formula  space group  case  method  remark  result  experiment
monoclinic NpDyBa₂O₆  No. 12  -  r2SCAN  4f levels left out  formation energy with spin-orbit coupling -3.487 eV/atom  -
InP₃/c-BN(110) stack  -  -  r2SCAN  -  interface energy 3.25 J/m²  -
triclinic V₃TeBr₄Cl₃  No. 1  -  r2SCAN+U+rVV10  -  hole mass within layers 6.1 m_e; hole density of states mass 4.4 m_e; effective density of valence states at 300 K 2.4e+20 per cm³; distance to the next valence band of its spin 0.13 eV; distance to the valence top of the other spin 0.32 eV  -
triclinic V₂Bi₄O₁₁  No. 2  Bi interstitial (Biᵢ), Δμ at the growth limit of lowest defect ΔHf  r2SCAN with HSE06 band edges  further charges may be stable  formation energy with Fermi level at valence band top (charge +2) -0.80 eV  -
Y3Au3Bi4  I-43d  interstitial Bi  HSE06  -  transition level above valence band (+3/+2) 0.28 eV; transition level below conduction band (+3/+2) 0.46 eV; transition level above valence band (+2/+1) 0.29 eV; transition level below conduction band (+2/+1) 0.45 eV; transition level above valence band (+1/0) 0.74 eV; transition level below conduction band (+1/0) 0.00 eV  -
FeNi2Pt6  Fmmm  -  r2SCAN with spin–orbit coupling  -  magnetic anisotropy constant 1.45 MJ/m³; magnetic anisotropy energy 0.38 meV per magnetic atom; magnetic anisotropy field 5.2 T; magnetic hardness parameter 1.93; bound on the energy product 97 kJ/m³  -
orthorhombic VPbO₃Cl  No. 62  r2SCAN+rVV10 optimized structure  G0W0 from PBE  -  calculated band gap 3.5 eV  band gap 2.25 eV (powder, diffuse reflectance)
orthorhombic TlCs₃O₂  No. 59  -  r2SCAN+rVV10 shifted to the HSE06 gap  -  direct absorption at 589 nm 4.5 per μm  -